{"compound": "Sn₆GeO₈", "space_group": "F-43m, No. 216", "method": "r2SCAN+rVV10", "calculated energy gap [eV]": 1.65}
{"compound": "PdRh2Se4", "space_group": "C2/m", "method": "r²SCAN", "shear modulus [GPa]": 30, "Young's modulus of elasticity [GPa]": 80}
{"compound": "Bi₃Te₄(0001) slab", "space_group": "R-3m, No. 166", "method": "DFT-LDA", "γ_surf [J/m^2]": 0.18}
{"compound": "Rh2In5", "space_group": "C2/m", "method": "r²SCAN", "ρ_calc [g/cc]": 9.10, "formation energy ΔE_cp relative to the most competing phases [meV atom⁻¹]": 57, "atomisation energy per atom [eV per atom]": 3.62, "DOS at E_F [per eV per atom]": 0.28}
{"compound": "orthorhombic Y₂W₃O₁₂(100) slab", "method": "r²SCAN", "ionisation energy [eV]": 8.17}
{"compound": "C₄P₂F₁₂", "space_group": "P-1, No. 2", "system": "Hᵢ center", "method": "the study of a defect (r2SCAN+rVV10, against HSE06's band edges)", "formation energy of the defect with the Fermi level at mid-gap, under growth conditions that favour it [eV]": 1.09}
{"compound": "BaSn₃", "space_group": "P6₃/mmc, No. 194", "method": "r2SCAN+rVV10", "volume per atom [Å^3/atom]": 31.5, "lab value": "volume = 30.93 Å³/atom (120 K, diffraction)"}
{"compound": "Cu2HgSiSe4", "space_group": "Pmn21", "method": "HSE", "calculated smallest direct band-gap energy E_g,dir [eV]": 1.05, "calculated electronic band gap E_g with SOC included [eV]": 0.99}
{"compound": "Ag2ZnSnS4", "space_group": "I-42m", "system": "(001) surface", "method": "r2SCAN+rVV10", "electron affinity χ from a semilocal functional [eV]": 4.42, "semilocal IP [eV]": 5.17}
{"compound": "Zn₃(AsO₄)₂", "space_group": "P2₁/c, No. 14", "method": "HSE", "calculated smallest direct band-gap energy E_g,dir [eV]": 4.56, "calculated electronic band gap E_g with SOC included [eV]": 4.42, "ρ_calc [g/cc]": 4.48, "formation energy ΔE_cp relative to the most competing phases [meV atom⁻¹]": 12, "lab value": "Zn3(AsO4)2 (phase not stated): density = 4.913 g/cm³ (288 K)"}
{"compound": "In₁₀Sn₂O₁₉", "space_group": "Cmc2₁, No. 36", "method": "HSE", "calculated smallest direct band-gap energy E_g,dir [eV]": 2.49, "calculated electronic band gap E_g with SOC included [eV]": 2.49, "ρ_calc [g/cc]": 5.80, "formation energy ΔE_cp relative to the most competing phases [meV atom⁻¹]": 142}
{"compound": "Sr₂ScWO₆", "space_group": "R-3, No. 148", "method": "r2SCAN+U", "ρ_calc [g/cc]": 6.42, "formation energy ΔE_cp relative to the most competing phases [meV atom⁻¹]": -23}
{"compound": "RbAg₂CuTe₂(001) slab", "space_group": "C2/m, No. 12", "method": "r2SCAN+rVV10", "ionisation energy [eV]": 2.13}
{"compound": "CsHgBi(11-24) slab", "space_group": "P6₃/mmc, No. 194", "method": "RPBE", "γ_surf [J/m^2]": 0.11}
{"compound": "Y₅Al₂O₂", "space_group": "Imma, No. 74", "method": "GGA-PBEsol", "bulk modulus K [GPa]": 75}
{"compound": "Li₂CuAl₂(01-12) slab", "space_group": "R-3m, No. 166", "method": "r²SCAN", "γ_surf [J/m^2]": 1.06}